Formula, Symmetry, Functional, Volume [Å³/atom], experimental value
rubidium zinc cobalt hydride RbZnCoH6, P312, HSEsol, 11, -
calcium nickel nitride Ca2NiN2, C2/m, PBEsol, 15, "Ca2NiN2 (I4/mmm): volume = 15.56 Å³/atom (297 K, diffraction)"